Calculated properties

Sn3Pb3SeSTe4 (space group Pm), superlattice period 1 + 1
functional: r²SCAN
volume per atom: 32 Å^3/atom

HfZrTa2Ge2 (space group I4mm)
functional: PBEsol
volume per atom: 18 Å^3/atom

GdGa2 (space group P6/mmm)
functional: r²SCAN
volume per atom: 21 Å^3/atom
expt.: volume = 21.30 Å³/atom (diffraction)

SrGa3Al (space group I4mm)
functional: PBEsol
volume per atom: 21 Å^3/atom

rock-salt ScN (space group Fm-3m)
functional: WC
volume per atom: 11 Å^3/atom
expt.: volume = 11.39 Å³/atom (diffraction)

Ga2Bi2SeS (space group Cm), superlattice period 1 + 1
functional: HSE06+D3
volume per atom: 29 Å^3/atom

purple gold (AuAl2)
functional: WC
volume per atom: 18 Å^3/atom
expt.: volume = 18.00 Å³/atom (diffraction)

pyrite-type iridium oxide
functional: SevenNet-l3i5 (machine-learned potential)
volume per atom: 10 Å^3/atom
expt.: IrO2 (P42/mnm): volume = 10.68 Å³/atom (diffraction)

Cd2HfAlPd4 (space group P4/nmm), superlattice period 2 + 2
functional: PET-MAD-S 1.6 (machine-learned potential)
volume per atom: 17 Å^3/atom

CaAuZn (space group Pnma)
functional: SevenNet-l3i5 (machine-learned potential)
volume per atom: 22 Å^3/atom

YAgO2 (space group P6_3/mmc)
functional: MACE-MPA-0 (machine-learned potential)
volume per atom: 17 Å^3/atom

Si (space group P43212)
functional: PBEsol
volume per atom: 18 Å^3/atom
expt.: Si (Fd-3m): volume = 20.02 Å³/atom (diffraction)

Sr4CaCdN2Bi2 (space group P4/mmm), superlattice period 1 + 1
functional: PBEsol
volume per atom: 25 Å^3/atom

SrCaAg2AsP (space group P3m1), 1 + 1 superlattice
functional: PET-OMAD-S (machine-learned potential)
volume per atom: 22 Å^3/atom

CuAgAs2S2 (space group Pmc2_1), superlattice period 1 + 1
functional: PBEsol
volume per atom: 21 Å^3/atom

KInSb (space group C2/m)
functional: r²SCAN
volume per atom: 36 Å^3/atom

Pd2AlSn (space group P21/c), 2 + 2 superlattice
functional: MACE-MPA-0 (machine-learned potential)
volume per atom: 18 Å^3/atom

Ni2B (dinickel boride) (space group I4/mcm)
functional: HSE12s
volume per atom: 8 Å^3/atom
expt.: volume = 8.82 Å³/atom (diffraction)

HfNbCr4 (space group F-43m)
functional: r²SCAN
volume per atom: 14 Å^3/atom

NbVRu4Zn2 (space group P4/mmm), superlattice period 2 + 2
functional: PBEsol
volume per atom: 14 Å^3/atom

ZrRh (space group Cmmm)
functional: BEEF-vdW
volume per atom: 18 Å^3/atom
expt.: ZrRh (Pm-3m): volume = 17.89 Å³/atom (diffraction)

Ru2P2SeS (space group Pc), superlattice period 2 + 2
functional: SevenNet-l3i5 (machine-learned potential)
volume per atom: 16 Å^3/atom

YGe3 (space group Cmcm)
functional: MACE-MPA-0 (machine-learned potential)
volume per atom: 21 Å^3/atom

CsKAgF5 (space group Pmmm), superlattice period 1 + 1
functional: PET-MAD-S 1.6 (machine-learned potential)
volume per atom: 20 Å^3/atom